1. MoHfN₂ (#164): MACE-MPA-0 (machine-learned potential) bulk elastic modulus 260 GPa
2. ZnMgGe₂O₆ (#146): SevenNet-l3i5 (machine-learned potential) bulk elastic modulus 161 GPa
3. AlInAsSb (#156), same cell size and shape as InAlPSb: PBE+D3(BJ) bulk elastic modulus 68 GPa
4. AlOsBa₂Se₆ (#225): r²SCAN bulk elastic modulus 67 GPa
5. Cu2ClI (Pmc21): SevenNet-l3i5 (machine-learned potential) bulk elastic modulus 44 GPa
6. PbCo₄Fe₂Si (#166): MACE-MPA-0 (machine-learned potential) bulk elastic modulus 173 GPa
7. ScTm (#187): MACE-MPA-0 (machine-learned potential) bulk elastic modulus 44 GPa
8. NiCoIrSi₆ (#107): MACE-MPA-0 (machine-learned potential) bulk elastic modulus 176 GPa
9. rock-salt ZrN (#225): vdW-DF-cx bulk elastic modulus 273 GPa; vs expt.: bulk modulus 216 GPa (single crystal, from measured single-crystal elastic constants)
10. Sb₂SSeTe (#160): PBE+D3(BJ) bulk elastic modulus 42 GPa
11. GaIn₃Se₃S (#156): PBE+D3(BJ) bulk elastic modulus 28 GPa
12. Na3CaBiSe4 (P-43m): SevenNet-l3i5 (machine-learned potential) bulk elastic modulus 27 GPa
13. Cd₂AsBr (#156): PET-OMat-S+D3(BJ) (machine-learned potential) (remark: doubtful: the cell is unstable against strain in DFT) bulk elastic modulus 29 GPa
14. Ta₅W₃ (#35): PET-OMat-S (machine-learned potential) bulk elastic modulus 218 GPa
15. Hg₅MgSe₃Te₃ (#156): GGA-PBEsol bulk elastic modulus 44 GPa
16. MoNb (#221): DFT-LDA bulk elastic modulus 243 GPa
17. GeSi₄C₅ (#82): GGA-PBEsol bulk elastic modulus 214 GPa
18. pyrite-type RuO₂: r²SCAN bulk elastic modulus 312 GPa; vs expt.: bulk modulus 399 GPa (cubic Pa-3)
19. AlGa₅N₆ (#156): r2SCAN+rVV10 bulk elastic modulus 203 GPa
20. Al₂Sc₆CN (#225): GGA-PBE bulk elastic modulus 105 GPa
21. SnPbTe₂ (#123): GGA-PBE bulk elastic modulus 40 GPa
22. Li (Fm-3m): optB88-vdW bulk elastic modulus 14 GPa; vs expt.: Li (bcc, Im-3m): bulk modulus 11.8 GPa
23. AlBaBO₃F₂ (#190): GGA-PBEsol bulk elastic modulus 77 GPa
24. Pb3SnSeTe3 (P4/mmm): SCAN bulk elastic modulus 46 GPa